Simulation summary

FeRuO4 (P21/c) was studied in r2SCAN+U, where its calculated least direct gap equals 0.47 eV.
Mg(NO3)2·2H2O (P21/c) was studied in r2SCAN+rVV10, where its calculated least direct gap equals 4.03 eV.
Within r²SCAN, Cu6SnO8 (Fm-3m) is found to have a calculated least direct gap of 0.52 eV and a calculated band gap with spin-orbit coupling of 0.48 eV.
Ba3Sc2WO9 (P-3m1) was studied in r²SCAN, where its calculated least direct gap equals 3.00 eV and its calculated band gap with spin-orbit coupling equals 2.83 eV.
La2Hf2O7 (Cmc21) was studied in r²SCAN, where its calculated least direct gap equals 4.52 eV and its calculated band gap with spin-orbit coupling equals 4.49 eV. In the lab, La2Hf2O7 (amorphous) shows an optical gap of 5.18 eV (film, indirect, as-grown, transmittance Tauc plot).
Within r²SCAN, LiBaBS3 (P21/c) is found to have a calculated least direct gap of 2.48 eV.
SrCo2F6 (P-31m) was studied in r2SCAN+U, where its calculated least direct gap equals 3.97 eV.
Within r2SCAN+rVV10, BN (Fmm2) is found to have a calculated least direct gap of 5.13 eV. Experiment gives BN (hexagonal (layered), P63/mmc) a smallest direct gap of 6.42 eV (film, 300 K, photocurrent excitation spectroscopy).